| formula | symmetry | method | result | measured |
|---|---|---|---|---|
| KNb₃O₈ | Cmcm, no. 63 | HSE06 hybrid DFT | a-axis length 3.785 Å; cell length b 21.46 Å; unit-cell parameter c 8.973 Å | a = 3.799, b = 21.16, c = 8.903 Å (diffraction, on the paper's own axes) |
| HfTe₂ | C2/m, no. 12 | r²SCAN+D3(BJ) | a-axis length 6.865 Å; cell length b 3.967 Å; unit-cell parameter c 20.62 Å; calculated density 7.740 g cm⁻³; mean NN distance 2.877 Å; mean Te–neighbor distance (3 nearest neighbors) 2.878 Å | - |